Calculated properties

1. ordered Mg0.5Zn0.5O [No. 156]: SCAN calculated widest gap near the Fermi level 2.236 eV, calculated gap between filled and empty levels 2.236 eV; vs measured: Mg0.5Zn0.5O (alloy, P63mc): band gap 4.5 eV (film)
2. PbSi5Ge6 [No. 156]: GGA-PBEsol density of states within about 0.4 eV of the Fermi level 0.113 states/eV per atom
3. Sr2TiMoO6 [I4/m]: GGA-PBEsol lattice constant a 5.546 Å, lattice constant c 7.838 Å
4. AlOF (aluminum oxyfluoride) [No. 59], atomically thin sheet, 1-layer-thick film: PBE0@PBE calculated smallest direct gap 8.232 eV
5. MnS2 (manganese disulfide) [No. 227], manganese-site chromium, 25% Cr-doped: GGA-PBE (remark: doubtful: the average over energy may be far from the value at the Fermi level itself, and can even change the other way) spin polarisation near the Fermi level 30.20 %
6. ordered Ge0.125Si0.875 [No. 12]: PET-OMat-S (machine-learned potential) volume 21 Å³ per atom
7. CaC2-II [C2/c]: GGA-PBEsol formation energy 0.1 eV per atom; vs measured: CaC2 (C11, I4/mmm): formation enthalpy -59.8 kJ/mol, or -0.207 eV/atom (298 K)
8. Hg (mercury) [No. 191], neutral monovacancy (14-fold site), 27-atom supercell: GGA-PBEsol density of states within about 0.4 eV of the Fermi level 0.268 states/eV per atom
9. ordered Ga0.25Al0.75N(010) surface [No. 8], d_slab = 6.3 Å: GGA-PBEsol electron affinity 3.4 eV
10. Ag3O4 (silver(II,III) oxide) [No. 14], (010) surface, d_slab = 13.8 Å: r²SCAN+D3(BJ) work function 6.2 eV
11. GaAl2PAs2 [Cm], Te substituting for P, 25% Te: r2SCAN meta-GGA lattice constant a 13.24 Å, lattice constant b 4.019 Å, lattice constant c 5.657 Å, mean distance from the doped site to its 4 nearest neighbours 2.700 Å, change in volume per atom 3.039 %
12. TiSnSe4 [P2/m], sheet, 1 layer: DFT-LDA work function 5.9 eV
13. Hg4TeSO8 [No. 3]: r²SCAN+D3(BJ) hole mass (harmonic mean over directions) 0.599 m_e, energy of mixing from Hg2SO4 and Hg2TeO4 in the P2/c structure 6.927 meV/atom
14. GaTe (gallium telluride) [No. 160]: PBE+D3(BJ) lattice constant a 4.081 Å, lattice constant c 24.79 Å, density 5.499 g/cm³, mean distance to the nearest neighbour 2.563 Å, mean spacing of the layers 8.264 Å; vs measured: GaTe (monoclinic, C2/m): density 5.44 g/cm³
15. ordered In0.75Ga0.25Se [No. 156], selenium-site sulfur (site 1 of 4), 1/16 substitution: HSE06@PBE calculated widest gap near the Fermi level 0.906 eV, calculated gap between filled and empty levels 0.906 eV
16. CaCuO2 [No. 123], neutral copper monovacancy, 32-atom supercell: GGA-PBEsol density of states within about 0.4 eV of the Fermi level 0.201 states/eV per atom
17. PbBrI [P3m1], sheet, 4 layers: SCAN (remark: doubtful) ionization energy 7.1 eV
18. tetragonal Ba122 [No. 139]: GGA-PBE density of states within about 0.2 eV of the Fermi level 0.624 states/eV per atom
19. hexagonal close-packed strontium(10-10) surface, d_slab = 10.9 Å: GGA-PBEsol surface energy 0.4 J/m²
20. ordered FeSe0.5Te0.5(11-20) surface [No. 187], d_slab = 3.9 Å: GGA-PBEsol magnetic moment 0.7 μB per atom
21. In2AlN3 [P3m1], neutral In vacancy (site 1 of 2), 24-atom cell: r2SCAN meta-GGA mean outward shift of the defect site's first shell of neighbours 0.163 Å, largest shift of a host atom 0.299 Å
22. C15 KBi2: GGA-PBE (remark: doubtful: the k-mesh, or the interpolation on it, may be too coarse) density of states within about 0.4 eV of the Fermi level 0.302 states/eV per atom
23. Sn3PtSe8 [P2/m], Ga substituting for Sn (site 3 of 3), 1 in 6: PET-OMat-S (machine-learned potential) (remark: doubtful: it includes the strain energy of another functional's geometry) substitution energy 0.4 eV
24. IrPtSi2 [P21/m], (010) surface, 7.2 Å film: LDA (VWN) density of states within about 0.2 eV of the Fermi level 0.428 states/eV per atom
25. Hg3Zn3TeS2Se3 [No. 157]: GGA-PBE transverse speed of sound in a polycrystal 1.692 km/s, elastic Debye temperature 189.2 K
26. In6Al2N7As [No. 8], indium-site lead (site 5 of 6), 1/12 substitution: DFT-LDA density of states within about 0.4 eV of the Fermi level 0.121 states/eV per atom
27. BaSrLa2Cu2B2O10 [P4]: GGA-PBE (remark: doubtful: it includes the strain energy of another functional's geometry) formation energy -2.6 eV per atom
28. ordered MoS0.5Se1.5 [No. 164], neutral sulfur antisite on the molybdenum site (next to 3 S and 3 Se), supercell size: 36 atoms, reference: pure elements: MACE-MPA-0+D3(BJ) (machine-learned potential) formation energy 5.0 eV
29. PtNi3Ge2Si2 [No. 38], germanium-site antimony (6-fold site), 25% Sb-doped: r2SCAN meta-GGA density of states within about 0.4 eV of the Fermi level 0.350 states/eV per atom
30. Au3Ag5 [No. 187], neutral silver monovacancy (site 2 of 3), 24-atom supercell: r2SCAN meta-GGA density of states within about 0.4 eV of the Fermi level 0.276 states/eV per atom
31. 1T-tin disulfide: PBE+D3(BJ) volume 23 Å³ per atom
32. ScZnInO4 [No. 160]: GGA-PBEsol bulk modulus 156 GPa